PBE predicts that S2 Se2 V1 Zr1 (No. 164) (+3% biaxial strain in the (0001) plane) has a density of states within about 0.2 eV of the Fermi level of 0.524 states/eV per atom, a spin polarisation near the Fermi level of 77.82 % and a largest spin moment on one atom of 1.424 μB.

GFN1-xTB (tight binding) gives Sn2Ge3Si3 (P3m1) (remark: without LO-TO splitting) a highest zone-center phonon of 413 cm-1.

PBEsol gives O5 Pb1 Se2 (No. 14) (-0.5% uniaxial strain along [010]) a volume of 15.3 Å³/atom. In the lab, unstrained O5 Pb1 Se2 (P21/c) shows a volume of 15.58 Å³/atom (295 K, diffraction).

PBEsol gives Ga1 In1 P2 (No. 156) an elastic constant C33 of 159.0 GPa, an elastic constant C44 of 32.38 GPa, a Poisson's ratio (Hill average) of 0.273, a Vickers hardness (empirical estimate) of 5.923 GPa, a longitudinal speed of sound in a polycrystal of 5.275 km/s and a transverse speed of sound in a polycrystal of 2.950 km/s.

PET-OMat-S (machine-learned potential) predicts that Na3CaYSe4 (P-43m) has a volume of 31.4 Å³/atom.

r2SCAN+rVV10 gives Mo1 S6 W2 (No. 156) an electron effective mass of 0.65 m_e.

r2SCAN gives O4 Sn1 Zr1 (No. 5) (+0.5% biaxial strain in the (001) plane) a lattice constant a of 10.56 Å, a lattice constant b of 5.759 Å, a lattice constant c of 9.843 Å, a density of 3.043 g/cm³, a mean distance to the nearest neighbour of 1.944 Å and a shortest distance from Zr to its first shell of neighbours of 1.952 Å.

PBEsol gives Au2 C1 O1 Sn1 (No. 38) (remark: doubtful) a density of states within about 0.2 eV of the Fermi level of 0.311 states/eV per atom.

HSE06 predicts that cubic perovskite BaTiO3 (started as Pm-3m) (remark: doubtful: it includes the strain energy of another functional's geometry) has an energy relative to the P4mm structure of 10.14 meV/atom.

PBE+D3(BJ) predicts that PbF4 (I4/mmm) (remark: doubtful) has a lattice constant c of 8.206 Å and a shortest distance from F to its first shell of neighbours of 1.982 Å. Measurements on it find a = 4.247, c = 8.03 Å (diffraction).

PBEsol predicts that Ag3 F8 H4 Li1 (No. 166) (at 6 GPa) has a volume of 11.0 Å³/atom.

HSE06@PBE predicts that B1 Ga1 P1 Sb1 (No. 156) has a computed smallest direct gap of 1.609 eV.

PBEsol gives NbVN2 (Pmm2) (remark: without LO-TO splitting) a highest zone-center phonon of 631 cm-1.

PBE predicts that Hf1 N3 Zr2 (No. 164) (+1.5% uniaxial strain along [0001]) has a volume of 12.1 Å³/atom.

r2SCAN predicts that Cd1 Mg3 S2 Se2 (No. 156) (at 8 GPa) has an elastic constant C33 of 110.8 GPa and an elastic constant C44 of 9.64 GPa.

LDA (VWN) predicts that O6 Ru1 Sn1 Sr2 (No. 87) has a magnetic moment of 0.20 μB/atom.

PET-OMat-S (machine-learned potential) gives Hf2 N4 Ti1 Zr1 (No. 10) (-1.5% biaxial strain in the (001) plane, other dimensions held) an energy relative to the unstrained cell of 9.254 meV/atom and a mean in-plane stress, positive in tension of -9.052 GPa.

PET-OMat-S (machine-learned potential) gives Cd3 Mg4 S4 Se3 (No. 160) (-2.4% biaxial strain in the (11-20) plane) an energy relative to the unstrained cell of 7.292 meV/atom and a mean in-plane stress, positive in tension of -1.867 GPa.

PBEsol predicts that InAlP2 (P-4m2) (+1% uniaxial strain along [001]) has a mean transverse strain of -0.343 %.

LDA gives MnNi2Ge2 (Cmcm) (-2% biaxial strain in the (100) plane) (remark: doubtful) a lattice constant a of 4.036 Å, a lattice constant b of 6.537 Å, a lattice constant c of 9.424 Å, a density of 8.485 g/cm³, a mean distance to the nearest neighbour of 2.293 Å and a shortest distance from Mn to its first shell of neighbours of 2.493 Å.

PBE predicts that Ba1 Mg1 O6 Sr1 Te1 (No. 216) has a hole mass (harmonic mean over directions) of 1.185 m_e.

PET-OMAD-S (machine-learned potential) gives Pd (Fm-3m) (-2% biaxial strain in the (110) plane) a volume of 14.4 Å³/atom. Measurements on unstrained Pd (Fm-3m) find a volume of 14.75 Å³/atom (diffraction).

PET-OMAD-S (machine-learned potential) gives Ge1 Si2 (No. 156) (-2.4% biaxial strain in the (11-20) plane, other dimensions held) an energy relative to the unstrained cell of 15.30 meV/atom and a mean in-plane stress, positive in tension of -5.152 GPa.

PBE gives Ag2 Al1 Ga1 Se4 (No. 82) a bulk modulus of 52 GPa.